Computed values

ordered Mg$_{0.5}$Hg$_{0.5}$WO$_4$ [P2] was studied in PBEsol, where its volume equals 12.0 Å³ per atom. Within RPBE, MoFeB$_2$ [Pmc2$_1$] is found to have a volume of 9.5 Å³ per atom. AgAl$_5$Se$_8$ [F$\bar{4}$3m] ((001) plane strained biaxially by -3%) was studied in MACE-MPA-0+D3(BJ) (machine-learned potential), where its volume equals 21.1 Å³ per atom. ordered W$_{0.25}$Mo$_{0.75}$N [Fmm2] (uniaxial strain ε = +1.6% along [010]) was studied in PBEsol, where its volume equals 10.1 Å³ per atom. Within r2SCAN+D3(BJ), Zr$_2$TiSSe$_5$ [Cm] (uniaxial strain ε = -1% along [010]) is found to have a volume of 23.7 Å³ per atom. Within PBEsol, CuInSn [Amm2] is found to have a volume of 20.2 Å³ per atom. alpha-Ga$_4$GeO$_8$ was studied in PET-OMat-S+D3(BJ) (machine-learned potential), where its volume equals 11.1 Å³ per atom. In experiments on it, the volume is 10.84 Å³/atom (diffraction). tetragonal strontium stannate (at a pressure of 7.5 GPa) was studied in rigid-ion Morse (force field), where its volume equals 12.8 Å³ per atom. When SrSnO3 (Pnma) at ambient pressure is measured, the volume is 13.07 Å³/atom (diffraction). Within MACE-MPA-0 (machine-learned potential), PtPdTe$_2$Se$_2$ [Pm] (uniaxial strain ε = -1.2% along [010]) is found to have a volume of 23.4 Å³ per atom. In$_2$NP [P3m1] was studied in PBE, where its volume equals 21.0 Å³ per atom. Within PBE, LiAu3 [Pm-3m] is found to have a volume of 16.7 Å³ per atom. Experimentally, LiAu3 (Pm-3m) has a volume of 15.68 Å³/atom (diffraction). Within PET-MAD-S 1.6 (machine-learned potential), AgInSn [Cm] ((010) plane strained biaxially by +2%) (remark: doubtful) is found to have a volume of 23.1 Å³ per atom. Within r2SCAN, ordered Sc$_{0.75}$Ga$_{0.25}$N [R$\bar{3}$m] is found to have a volume of 10.9 Å³ per atom. K$_2$AgCoF$_6$ [Fm$\bar{3}$m] was studied in PBE, where its volume equals 16.0 Å³ per atom. TiVW2N2 [C2221] (-1% biaxial strain in the (001) plane) was studied in PET-OMat-S (machine-learned potential), where its volume equals 11.7 Å³ per atom. BFN (Ba$_2$FeNbO$_6$) [P4/mmm] (at a pressure of 7.5 GPa) was studied in PBEsol (remark: doubtful), where its volume equals 12.3 Å³ per atom. Ti2Ni [Fd-3m] (at 4.5 GPa) was studied in PBEsol (remark: doubtful: the cell may not be fully relaxed), where its volume equals 14.0 Å³ per atom. As measured, Ti2Ni (Fd-3m) at ambient pressure has a volume of 14.94 Å³/atom (diffraction). HfTa [P4/mmm] was studied in PBE, where its volume equals 20.3 Å³ per atom. Within PBE, NbWMo$_2$ [Cmm2] (uniaxial strain ε = +3% along [100]) is found to have a volume of 16.6 Å³ per atom. Within PBEsol, LaAuCdCu [F$\bar{4}$3m] is found to have a volume of 21.0 Å³ per atom. Within MACE-MPA-0 (machine-learned potential), Ga$_2$AlP$_2$As [P3m1] (uniaxial strain ε = -1% along [1$\bar{1}$00]) is found to have a volume of 21.6 Å³ per atom. AlB$_5$N$_6$ [P$\bar{6}$2m] (at a pressure of 1.5 GPa) was studied in PET-OMat-S+D3(BJ) (machine-learned potential), where its volume equals 9.0 Å³ per atom. ordered Sn$_{0.5}$Si$_{2.5}$Ge$_2$C [Cm] was studied in PET-MAD-S 1.6 (machine-learned potential), where its volume equals 18.1 Å³ per atom. Within PBEsol, Sc$_2$BiFeO$_6$ [Cm] ((001) plane strained biaxially by -1%) is found to have a volume of 16.8 Å³ per atom. Be$_{12}$Pt [I4/mmm] was studied in PW91, where its volume equals 8.4 Å³ per atom. Dy$_2$MnNi$_2$Si$_5$ [Ibam] was studied in PBE, where its volume equals 15.1 Å³ per atom. Within PET-OMat-S (machine-learned potential), Sr2TiMnO6 [P4/mmm] (remark: not the ground state) is found to have a volume of 12.0 Å³ per atom. ScVSn$_2$ [Pmn2$_1$] (AFM, alternating (001) planes) was studied in PBEsol, where its volume equals 20.6 Å³ per atom. Within LDA, ordered Si$_{0.5}$Ge$_{0.5}$O$_2$ [Cmmm] is found to have a volume of 8.4 Å³ per atom. holmium diboride (HoB$_2$) [P6/mmm] ((0001) plane strained biaxially by -2%) was studied in r2SCAN, where its volume equals 11.5 Å³ per atom. In the lab, unstrained HoB2 (P6/mmm) shows a volume of 11.85 Å³/atom (diffraction). BaSb$_2$ [C2/m] was studied in PET-OMat-S (machine-learned potential), where its volume equals 37.5 Å³ per atom. Experimentally, BaSb2 (P21/m) has a volume of 35.13 Å³/atom (diffraction). Zn$_2$PI [P$\bar{6}$m2] was studied in revPBE, where its volume equals 22.6 Å³ per atom.